DFT results

r2SCAN+rVV10 predicts that ordered GaSe0.5S0.5 (space group #187) has a directionally averaged hole effective mass (harmonic mean) of 0.388 m_e.
PBE predicts that Pd4InGe (space group P-6m2) has a density of states N(E) averaged over approximately EF ± 0.2 eV of 0.456 states/eV per atom.
PBE gives the Ta-Co-Ag compound TaCo2Ag (space group #225) a density of 12.26 g/cm3, an avg. NN distance rNN of 2.615 Å, an a of 6.039 Å and an average distance from the Co site to its 8 nearest neighbors of 2.615 Å.
PBEsol predicts that the Y-Pt compound YPt (space group #62) (in the YNi lattice) has a density of states N(E) averaged over approximately EF ± 0.2 eV of 0.563 states/eV per atom.
LDA gives BiFe2AlO6 (space group R3) (+1.2% shear strain between [1-100] and [0001]) a net spin moment of 0.00 μB per atom.
PBE predicts that Hf2TaNi2Si3 (space group Cm) (-0.8% biaxial strain in the (001) plane) has a density of states N(E) averaged over approximately EF ± 0.4 eV of 0.435 states/eV per atom.
PBEsol gives InPGe (space group P63/mmc) an E_f of 0.29 eV per atom.
GFN1-xTB (tight binding) predicts that MnP-type NiSi ((001) plane strained biaxially by +2%) (remark: doubtful: it relaxed to a cell whose proportions differ from the given one's by over 8%) has an E_strained − E_unstrained of 3.635 meV per atom and a mean in-plane stress σ∥ (positive = tensile) of 2.331 GPa.
r2SCAN+D3(BJ) gives Mo2Se3Te5W2 (space group #6) (+1.5% (001) biaxial strain, out-of-plane dimension fixed) a density of states N(E) averaged over approximately EF ± 0.4 eV of 0.264 states/eV per atom, an E_strained − E_unstrained of 6.575 meV per atom and a mean in-plane stress σ∥ (positive = tensile) of 2.825 GPa.
PBE gives Re2FeCu (space group Pmm2) an a of 2.669 Å, a unit-cell edge length b of 4.282 Å, a cell length c of 4.683 Å, a density of 15.26 g/cm3, an avg. NN distance rNN of 2.628 Å and a d_min(Cu–first shell) of 2.638 Å.
PBE predicts that As2GaSb (space group #156) has a theoretical band gap Eg of 0.00 eV.
PBEsol gives rock-salt OV (space group #225) ((110) plane strained biaxially by -1.5%) a net spin moment of 0.00 μB per atom.
LAK predicts that the zirconium nitride ZrN (space group #194) has a density of states N(E) averaged over approximately EF ± 0.2 eV of 0.299 states/eV per atom and a mean magnitude of the group velocity on the Fermi surface of 6.271 10⁵ m/s.
PBEsol predicts that CuLaOSe (space group #129) (under uniaxial strain of +2% in the [100] direction, other dimensions fixed) has an E_strained − E_unstrained of 3.543 meV per atom and a uniaxial normal stress (compression negative) of 3.358 GPa.
r2SCAN predicts that the Rh-Co compound RhCo (space group #166) (at p = 4 GPa) has a density of states N(E) averaged over approximately EF ± 0.2 eV of 1.028 states/eV per atom, a mean magnitude of the group velocity on the Fermi surface of 4.206 10⁵ m/s, a spin polarization around the Fermi energy of -61.79 % and a maximum local spin moment of 2.103 μB.
LDA gives B2 IrAl (space group Pm-3m) (remark: doubtful) a density of states N(E) averaged over approximately EF ± 0.2 eV of 0.233 states/eV per atom and a mean magnitude of the group velocity on the Fermi surface of 4.055 10⁵ m/s.
PBEsol predicts that O6Si2Sn (space group #21) has a cell volume per atom of 16.2 Å3/atom.
PET-OMat-S (machine-learned potential) predicts that the copper selenide Cu2Se (space group #224) (at p = 1.5 GPa) has a cell volume per atom of 22.9 Å3/atom. When Cu2Se (F-43m) at ambient pressure is measured, the volume is 16.60 Å³/atom (diffraction).
PBE predicts that alpha-BaO8P2Sn (-1.5% [010] uniaxial strain) (remark: without LO-TO splitting) has a highest Γ-point phonon frequency of 1133 cm⁻¹.
LDA gives ordered Ge0.9Si0.1 (space group #160) (+2% [11-20] uniaxial strain) a cell volume per atom of 22.1 Å3/atom.
PBEsol predicts that ordered VS1.75Se0.25 (space group #160) has a density of states N(E) averaged over approximately EF ± 0.4 eV of 0.653 states/eV per atom, a spin polarization around the Fermi energy of 18.88 % and a maximum local spin moment of 0.964 μB.
PBEsol gives O2Si (space group #198) an a of 7.175 Å, a density of 2.161 g/cm3, an avg. NN distance rNN of 1.615 Å, a d_min(O–first shell) of 1.609 Å and a longest O bond length in the first coordination shell of 1.621 Å. When it is measured, a = 7.12 Å (high-cristobalite, high-temperature form). When O2Si (amorphous, fused quartz) is measured, the density is 2200 kg/m³ (298 K).
PBEsol gives zinc-blende AsGa (space group #216) a directionally averaged hole effective mass (harmonic mean) of 0.066 m_e. When AsGa (F-43m) is measured, the hole mass is 0.45 m_e (valence band mass).
GLLB-SC gives Li2MgO6Si2 (space group #148) (at p = 12 GPa) an average electron effective mass of 0.55 m_e.